[DFT-PBE] wurtzite aluminum antimonide (remark: doubtful): static dielectric constant κ = 13; vs experiment: AlSb (F-43m): static permittivity = 12.04
[r²SCAN+D3(BJ)-ATM] orthorhombic Zr3Ge3N8 [Imm2]: static dielectric constant κ = 31
[PBE+D3(BJ)] HfZrS4 [P-3m1], -2.4% uniaxial strain along [1-100], other dimensions held: static dielectric constant κ = 35
[DFT-PBEsol] rock-salt potassium chloride [Fm-3m]: static dielectric constant κ = 5; vs experiment: static permittivity = 4.86 (298 K, at 5 kHz)
[DFT-PBEsol] cubic VCoSi (vanadium cobalt silicide) [F-43m] (remark: doubtful): static dielectric constant κ = 42
[DFT-PBE] zinc-blende ZnS [F-43m], -1% biaxial strain in the (111) plane: static dielectric constant κ = 9; vs experiment: unstrained ZnS (F-43m): static permittivity = 8 (polycrystal, hot-pressed, at 8.5-12 GHz)
[DFT (r2SCAN)] hexagonal Ca2H3PO6 [P-62m]: static dielectric constant κ = 12
[DFT (r2SCAN)] hexagonal cadmium sulfide [P63mc]: static dielectric constant κ = 9; vs experiment: CdS (wurtzite, zincblende): static permittivity = 8.9 (300 K)
[DFT-PBEsol] 3C-silicon carbide, -1% equibiaxial strain in (111): static dielectric constant κ = 10; vs experiment: unstrained SiC (3C, F-43m): static permittivity = 9.7 (298 K)
[DFT-PBEsol] NaBiZr2O6 [R3], -2% biaxial strain in the (10-10) plane: static dielectric constant κ = 32
[DFT-PBEsol] orthorhombic Mg5ZnO6 (magnesium zinc oxide) [Cmmm], (001) in-plane biaxial strain of +1%, no out-of-plane cell relaxation: static dielectric constant κ = 13
[DFT-PBEsol] α-sodium molybdate, +0.5% axial strain in the [001] direction: static dielectric constant κ = 6; vs experiment: unstrained Na2MoO4 (α, Fd-3m): static permittivity = 4.1 (ceramic, at 13.394 GHz, sintered at 660 °C)
[DFT-PBE] calcite-type scandium borate [R-3c]: static dielectric constant κ = 15
[PBE+D4] CdI2-type magnesium bromide [P-3m1]: static dielectric constant κ = 6
[DFT-PBEsol] rhombohedral AlGaMgO4 (aluminum gallium magnesium oxide) [R3m], at 9 GPa: static dielectric constant κ = 11
[DFT-PBE] rhombohedral boron subphosphide [R-3m], at 3 GPa: static dielectric constant κ = 8